DFT results

Task: estimate the DFT-r2SCAN result for EuTiTaO₆ (#8) (remark: the magnetic order is undecided).
Answer: maximum local moment m_max 5.96 μB, μ_0M_s 0.59 T and E(lowest non-FM order) − E(FM) 0.0 meV per magnetic atom

Q: What does DFT-r2SCAN give for Ca₂IrN₂ (#139)?
A: The maximum local moment m_max is 0.17 μB and the magnitude of the spin polarization at the Fermi level is 1 %.

Task: estimate the DFT-PBE result for double perovskite LiPr₂IrO₆ (remark: 4f moments left out).
Answer: maximum local moment m_max 0.81 μB, μ_0M_s 0.19 T, magnitude of the spin polarization at the Fermi level 99 % and E(lowest non-FM order) − E(FM) 4 meV per magnetic atom

Task: estimate the DFT-PBE result for GdRhSi (#187).
Answer: maximum local moment m_max 6.96 μB, μ_0M_s 0.00 T, magnitude of the spin polarization at the Fermi level 0.0 % and E(lowest non-FM order) − E(FM) -6 meV per magnetic atom

Q: What does DFT-r2SCAN give for EuOs₄Si₂P₂ (#139)?
A: The maximum local moment m_max is 6.65 μB, the μ_0M_s is 0.57 T, the magnitude of the spin polarization at the Fermi level is 50 % and the E(lowest non-FM order) − E(FM) is 18 meV per magnetic atom.

Task: estimate the DFT-r2SCAN result for Ca₂LuRuO₆ (#14).
Answer: maximum local moment m_max 1.60 μB, μ_0M_s 0.00 T and E(lowest non-FM order) − E(FM) -27 meV per magnetic atom

Task: estimate the r²SCAN+rVV10 result for Mn₂TeO₆ (#163).
Answer: maximum local moment m_max 4.18 μB, μ_0M_s 0.00 T and E(lowest non-FM order) − E(FM) -10 meV per magnetic atom

Task: estimate the DFT-PBE result for LaScAs (#139).
Answer: maximum local moment m_max 0.26 μB, μ_0M_s 0.07 T, magnitude of the spin polarization at the Fermi level 13 % and E(lowest non-FM order) − E(FM) 1 meV per magnetic atom

Task: estimate the DFT-HSE06 result for CoFe₃O₆ (#8).
Answer: maximum local moment m_max 3.95 μB, μ_0M_s 0.00 T and E(lowest non-FM order) − E(FM) -186 meV per magnetic atom

Q: What does DFT-r2SCAN give for CaCrP (#62)?
A: The maximum local moment m_max is 3.49 μB, the μ_0M_s is 0.00 T and the E(lowest non-FM order) − E(FM) is -331 meV per magnetic atom.

Q: What does r²SCAN+U give for tetragonal Ruddlesden–Popper Ca₃Mn₂O₇?
A: The maximum local moment m_max is 2.47 μB, the μ_0M_s is 0.00 T and the E(lowest non-FM order) − E(FM) is -70 meV per magnetic atom.

Task: estimate the r²SCAN+rVV10 result for cubic potassium manganese chloride.
Answer: maximum local moment m_max 4.35 μB, μ_0M_s 0.00 T and E(lowest non-FM order) − E(FM) -83 meV per magnetic atom
When KMnCl3 (orthorhombic, Pnma) is measured, the ordered moment is 3.78 μB (for Mn, 1.4 K).

Task: estimate the DFT-PBE result for KMnSb (#129).
Answer: maximum local moment m_max 3.90 μB, μ_0M_s 0.00 T and E(lowest non-FM order) − E(FM) -347 meV per magnetic atom
Measurements on it find an ordered moment of 4 μB (for Mn, give or take 0.1, at 11 K, by neutron diffraction, on a powder).

Q: What does DFT-PBEsol give for NaMn₂CrO₆ (#15) (remark: the magnetic order is undecided)?
A: The maximum local moment m_max is 2.27 μB, the μ_0M_s is 0.00 T and the E(lowest non-FM order) − E(FM) is -95 meV per magnetic atom.

Task: estimate the r²SCAN+U+rVV10 result for CsFeBr4 (Pnma).
Answer: maximum local moment m_max 3.89 μB, μ_0M_s 0.00 T and E(lowest non-FM order) − E(FM) -11 meV per magnetic atom

Task: estimate the DFT-HSE06 result for Fe₃VO₆ (#33).
Answer: maximum local moment m_max 3.91 μB and μ_0M_s 0.33 T

Q: What does DFT-r2SCAN give for CaEuSi2N4 (I-4)?
A: The maximum local moment m_max is 6.70 μB, the μ_0M_s is 0.82 T and the E(lowest non-FM order) − E(FM) is 4 meV per magnetic atom.

Task: estimate the DFT-r2SCAN result for cubic BaVO₃.
Answer: maximum local moment m_max 0.87 μB, μ_0M_s 0.19 T, magnitude of the spin polarization at the Fermi level 100 % and E(lowest non-FM order) − E(FM) 13 meV per magnetic atom

Q: What does r²SCAN+U give for La₃CdMn₄O₁₂ (#167)?
A: The maximum local moment m_max is 3.45 μB, the μ_0M_s is 0.75 T, the magnitude of the spin polarization at the Fermi level is 100 % and the E(lowest non-FM order) − E(FM) is 73 meV per magnetic atom.

Task: estimate the r²SCAN+rVV10 result for Li₂Mn₅As₄ (#121).
Answer: maximum local moment m_max 4.11 μB, μ_0M_s 0.28 T and E(lowest non-FM order) − E(FM) -432 meV per magnetic atom

Task: estimate the DFT-r2SCAN result for LuCo₃ (#166).
Answer: maximum local moment m_max 1.85 μB, μ_0M_s 0.88 T, magnitude of the spin polarization at the Fermi level 63 % and E(lowest non-FM order) − E(FM) 68 meV per magnetic atom

Q: What does DFT-PBEsol give for MnCoNiGe (#216)?
A: The maximum local moment m_max is 3.10 μB, the μ_0M_s is 1.16 T, the magnitude of the spin polarization at the Fermi level is 49 % and the E(lowest non-FM order) − E(FM) is 8 meV per magnetic atom.
When MnCoNiGe (alloy, Fm-3m) is measured, the saturation moment per atom is 1.025 μB (5 K, magnetisation isotherm to 50 kOe).

Task: estimate the DFT-r2SCAN result for KCu₂F₆ (#141).
Answer: maximum local moment m_max 0.98 μB, μ_0M_s 0.00 T, magnitude of the spin polarization at the Fermi level 0.0 % and E(lowest non-FM order) − E(FM) -42 meV per magnetic atom

Task: estimate the DFT-PBE result for Pu2RuAg (P4/mmm).
Answer: maximum local moment m_max 5.42 μB, μ_0M_s 0.58 T, magnitude of the spin polarization at the Fermi level 43 % and E(lowest non-FM order) − E(FM) -3 meV per magnetic atom

Task: estimate the DFT-PBE result for RbEu₂O(BO₃) (#15).
Answer: maximum local moment m_max 6.68 μB, μ_0M_s 1.28 T and E(lowest non-FM order) − E(FM) 1 meV per magnetic atom

Task: estimate the r²SCAN+U result for Pb₂Mn₂CrO₉ (#2) (remark: the magnetic order is undecided).
Answer: maximum local moment m_max 2.60 μB, μ_0M_s 0.38 T and E(lowest non-FM order) − E(FM) 0.0 meV per magnetic atom

Q: What does DFT-r2SCAN give for ZrFe₅P₂ (#166)?
A: The maximum local moment m_max is 2.82 μB, the μ_0M_s is 1.34 T, the magnitude of the spin polarization at the Fermi level is 5 % and the E(lowest non-FM order) − E(FM) is 18 meV per magnetic atom.

Task: estimate the DFT-r2SCAN result for Ra2PdWO6 (Fm-3m).
Answer: maximum local moment m_max 1.27 μB, μ_0M_s 0.00 T and E(lowest non-FM order) − E(FM) -91 meV per magnetic atom

Task: estimate the r²SCAN+U+rVV10 result for BiMnO3 (Pnma).
Answer: maximum local moment m_max 3.39 μB, μ_0M_s 0.77 T and E(lowest non-FM order) − E(FM) 11 meV per magnetic atom
In experiments on BiMnO3 (monoclinic perovskite, C2), the ordered moment is 3.2 μB (for Mn, 20 K, neutron powder diffraction). In experiments on BiMnO3 (perovskite), the saturation moment per atom is 0.72 μB.

Q: What does optB86b-vdW give for TiNb₂S₆ (#8) (remark: the magnetic order is undecided)?
A: The maximum local moment m_max is 0.31 μB, the μ_0M_s is 0.11 T, the magnitude of the spin polarization at the Fermi level is 1 % and the E(lowest non-FM order) − E(FM) is 0.0 meV per magnetic atom.

Task: estimate the DFT-r2SCAN result for UMnB₄ (#65).
Answer: maximum local moment m_max 1.69 μB, μ_0M_s 0.00 T and magnitude of the spin polarization at the Fermi level 0.0 %

Q: What does r²SCAN+rVV10 give for MnBe₁₂ (#139)?
A: The maximum local moment m_max is 2.76 μB, the μ_0M_s is 0.22 T, the magnitude of the spin polarization at the Fermi level is 2 % and the E(lowest non-FM order) − E(FM) is 128 meV per magnetic atom.